Simulation summary

With HSE06 with spin-orbit coupling, we obtain for cubic zinc telluride a valence-band-edge valley splitting calculated with HSE06 of 0.000 meV and an E_g^dir − E_g (HSE06+SOC) of 0.00 eV.
Calculations on SrRh2 (No. 227) with r2SCAN yield a volume per atom of 19.0 Å^3/atom.
With r2SCAN, we obtain for a Fe13Si2(032) slab (No. 2) a specific surface energy of 2.37 J m-2.
Calculations on MgZn3O4 (No. 8) with r2SCAN, at 300 K with vibrations yield a r2SCAN volume at room temperature including vibrational effects of 11.91 Å^3/atom.
With phonons alone in PBEsol, at 300 K, we obtain for In3SnO6 (No. 148) an electron λ_mfp(300 K) of 22.5 nm.
Calculations on smithsonite (ZnCO3) (R-3c) with rev-vdW-DF2 yield a volume per atom of 9.5 Å^3/atom. In experiments on it, the volume is 9.39 Å³/atom (diffraction).
Calculations on In2TeSe (No. 160) with r2SCAN+rVV10 yield a volume per atom of 32.6 Å^3/atom.
With r2SCAN+rVV10, for one domain at 0 K, we obtain for sphalerite-type cadmium telluride an absolute c-axis piezoelectric strain coefficient d_33 of 0.0 pC/N.